When monoclinic Cu3S8Ta2Tl3 (C2, No. 5) is calculated with DFT-r2SCAN, the bulk elastic modulus is 19 GPa.

We ran DFT-r2SCAN on monoclinic InMg16Sr2 (Cm, No. 8) (spin-orbit: if heavy) and found that its ωln is 16.3 meV and its λep⟨(ħω)²⟩ in r²SCAN, including any correction for spin–orbit coupling is 106 meV².

When monoclinic ordered Ta0.5Nb0.5O2 (C2/m, No. 12) is calculated with r2SCAN's bands fitted to HSE06's (with spin-orbit coupling), the HSE06+SOC band gap of the bands used is 0.84 eV.

When chalcopyrite MgP2Sn is calculated with PBEsol, with HSE06's band energies, the hole weighted mobility μw (mobility × DOS mass^(3/2)) is 74 cm² V⁻¹ s⁻¹ and the ab-plane hole mobility μh for tetragonal, trigonal or hexagonal symmetry is 120 cm² V⁻¹ s⁻¹.

When the triclinic As2CsTe4(1 0 -1) surface (P1, No. 1) is calculated with r2SCAN+rVV10 (remark: perhaps lowered by a distortion), the γ_surf is 0.26 J m-2.

When ilmenite-type CuVO3 (R-3) is calculated with Boltzmann equation in r2SCAN, the ratio of coherence conductivity κc to total lattice thermal conductivity κL at room temperature (BTE with the r2SCAN functional) is 12.71 %, the ratio of largest to smallest principal lattice thermal conductivity at room temperature from the phonon Boltzmann equation at the r²SCAN level is 1.71, the lattice contribution to the thermal conductivity along the least conducting axis at room temperature, calculated by solving the BTE with the r²SCAN functional is 2.76 W/(m K), the average phonon linewidth-to-frequency ratio at room temperature from the Boltzmann transport equation with r2SCAN is 3.83 % and the average κL at room temperature (BTE, r2SCAN) is 4.07 W/(m K).

We ran DFT-r2SCAN on trigonal Ni4O9Ta2 (P-3c1, No. 165) and found that its D_calc is 7.83 g/cm^3, its decomposition energy ΔEd (compound minus competing phases) is 19 meV per atom and its E_coh is 6.07 eV per atom.

When cubic zinc telluride is calculated with TASK, the theoretical difference between the minimum direct gap and the fundamental gap with the TASK functional is 0.00 eV.

When tetragonal NbO4Rh (I41md, No. 109) is calculated with DFT-HSE06, the mean atomic volume is 11.1 A^3/atom.

We ran DFT-r2SCAN on orthorhombic CuKSe3Zr (Cmcm, No. 63) and found that its mean atomic volume is 24.3 A^3/atom.

When Sr2CuO2Cl (R-3m) is calculated with r2SCAN+U+rVV10, the mean atomic volume is 21.0 A^3/atom. In experiments on Sr2CuO2Cl (P3121), the volume is 21.34 Å³/atom (diffraction).

When Ti(CO3)2 (P21/c) is calculated with DFT-HSE06, the magnetic moment per atom is 0.00 μB/atom.